With CHGNet 0.3.0 (machine-learned potential), we obtain for NdFeNi₄ intermetallic (P-6m2, hexagonal) a cell volume per atom of 14.3 Å3/atom.
With PBEsol, we obtain for magnesium zinc hafnium oxide (MgZnHf₂O₆) (R3, rhombohedral) (keeping the MgZnGe₂O₆ lattice) an elastic tensor component C33 of 348.7 GPa, an elastic tensor component C44 of 82.42 GPa, a Hill-averaged Poisson ratio of 0.394, a longitudinal acoustic velocity (polycrystalline average) of 6.524 km s⁻¹, an aggregate shear-wave velocity VS of 2.729 km s⁻¹ and a θD from elastic constants of 428.6 K.
Calculations on VGa₃ intermetallic (Pm-3n, cubic) (at p = 10 GPa) with PBE (remark: not the ground state) yield a DOS within ~0.2 eV of EF of 0.845 states/eV per atom, a spin polarization near the Fermi level of 62.15 % and a maximum site-projected spin moment of 0.451 μB.
Calculations on ordered Sn₀.₅Ge₀.₅Se (Pmc2₁, orthorhombic) with SCAN yield a computed Eg of 0.81 eV.
Calculations on strontium titanium hafnium oxide (Sr₂TiHfO₆) (I4/m, tetragonal) with PBE (remark: doubtful) yield a lattice parameter c of 8.142 Å and a mean Hf-site bond distance (CN = 6) of 2.088 Å.
Calculations on chromium selenide (Cr₂Se₃) (R-3, rhombohedral) with LDA yield a net spin moment of 0.00 μ_B/atom.
In the lab, Fe0.5Pd0.5 (alloy, Fm-3m) shows a saturation moment per atom of 1.604 μB. With PBE, we obtain for L10 FePd a net spin moment of 1.64 μ_B/atom.
With r2SCAN, we obtain for ordered In₀.₅Sc₀.₅N (Cm, monoclinic) a cell volume per atom of 14.9 Å3/atom.
Calculations on europium tin nitride (EuSnN₂) (P3m1, trigonal) with HSEsol yield a maximum site-projected spin moment of 6.365 μB.
With PBEsol, we obtain for CoAgAl₂ intermetallic (P4/mmm, tetragonal) (at p = 6 GPa) a cell volume per atom of 13.1 Å3/atom.
With PBEsol, we obtain for ordered In₀.₈Al₀.₂As (R3m, rhombohedral) a polycrystalline shear modulus in the Voigt-Reuss-Hill approximation of 28.12 GPa, an isotropic Young's modulus in the Voigt–Reuss–Hill (VRH) scheme of 72.63 GPa, an elastic tensor component C11 of 100.9 GPa, an elastic tensor component C12 of 39.72 GPa, an elastic tensor component C13 of 33.06 GPa and an elastic tensor component C33 of 109.2 GPa.
With PBEsol, we obtain for Mg3CdF8 (Cmmm) (+4.5% uniaxial strain along [100], other dimensions held) a me* of 0.56 m_e.
With PBE+U, we obtain for Cs₆FeGe₂O₈ (P-1, triclinic) a lattice constant a of 7.102 Å, a unit-cell edge length b of 7.443 Å and a lattice parameter c of 8.368 Å.
With PET-OMat-S (machine-learned potential), we obtain for ordered PbS₀.₅Se₀.₅ (Pmm2, orthorhombic) (remark: without LO-TO splitting) a highest phonon wavenumber at q = 0 (without LO–TO splitting) of 97 cm⁻¹.
Calculations on Pd₈In₃Bi intermetallic (P-6m2, hexagonal) (keeping the Ni₈In₃Bi lattice) with vdW-DF-C09 yield a DOS within ~0.4 eV of EF of 0.342 states/eV per atom.
Calculations on zirconium silicide (ZrSi) (Pm-3m, cubic) with MACE-MPA-0 (machine-learned potential) yield a ΔE relative to Cmmm of 162.0 meV atom⁻¹.
Calculations on stage-2 lithiated graphite (LiC₁₂) (+1.2% [1-100] uniaxial strain) with vdW-DF-C09 yield a DOS within ~0.4 eV of EF of 0.128 states/eV per atom.
With r2SCAN+D3(BJ), we obtain for tungsten selenide (WSe₃) (P-42₁m, tetragonal) a lattice constant a of 12.10 Å, a lattice parameter c of 3.883 Å, a density of 4.919 g/cc, an avg. NN distance rNN of 2.293 Å and a closest interatomic contact involving tungsten of 2.248 Å.
With PBE+D3(BJ), we obtain for ZrWSSe₃ (P3m1, trigonal) a cell volume per atom of 21.2 Å3/atom.
Calculations on hafnium telluride (HfTe₂) (P-3m1, trigonal) with optB88-vdW yield a cell volume per atom of 31.7 Å3/atom.
With revPBE, we obtain for O3-NaCoO₂ (R-3m, rhombohedral) (at p = 10 GPa) (remark: doubtful) a me* of 1.17 m_e.
With mBJ, we obtain for strontium titanium tin oxide (Sr₂TiSnO₆) (I4/m, tetragonal) (keeping the Sr₂HfSnO₆ lattice) a computed Eg of 3.14 eV.
With r2SCAN, we obtain for calcium tungsten oxide (CaWO₃) (Pm-3m, cubic) (at p = 2 GPa) a DOS within ~0.2 eV of EF of 0.317 states/eV per atom.
With PBEsol, we obtain for BeGeSb2 (R3m) a formation energy per atom of 0.15 eV/atom.